First-principles data

Within PET-MAD-S 1.6 (machine-learned potential), La3Sn2Ga (space group P-3m1) is found to have a lowest optical phonon at the zone centre (negative if imaginary) of 45.88 cm⁻¹.

monoclinic CdZnHgSe3 (space group Cc) ([010] axis strained uniaxially by -2%) was studied in HSE06 hybrid DFT, where its lowest optical phonon at the zone centre (negative if imaginary) equals 29.83 cm⁻¹.

orthorhombic AuNaS2 (space group Pmmm) was studied in PET-OMat-S (machine-learned potential) (remark: without LO-TO splitting), where its top optical phonon equals 315 cm-1.

Within PET-OMAD-S (machine-learned potential), CaCrO4 (space group I41/amd) (at 2.5 GPa) is found to have a bulk modulus of 89 GPa. Experimentally, CaCrO4 (I41/amd) at ambient pressure has a bulk modulus of 103.7 GPa (powder, energy-dispersive X-ray diffraction in a diamond anvil cell).

Within WC, triclinic CdCu2SiS2TeSe (space group P1) is found to have a mean electron mass of 0.11 m_e.

Within GGA-PBEsol, scheelite-type SrMoO4 (space group I41/a) (+1.5% biaxial strain in the (001) plane) is found to have a volume of 14.6 Å³/atom. As measured, unstrained SrMoO4 (I41/a) has a volume of 14.64 Å³/atom (298 K, diffraction).

Within GGA-PBEsol, tetragonal MgTeO4 (space group I-4) is found to have an energy of formation of -1.42 eV/atom.

Within GGA-PBEsol, cubic CdCaNaSb (space group F-43m) (remark: doubtful: the gap is so narrow that the bands may be inverted) is found to have a hole mass (harmonic mean over directions) of 0.709 m_e.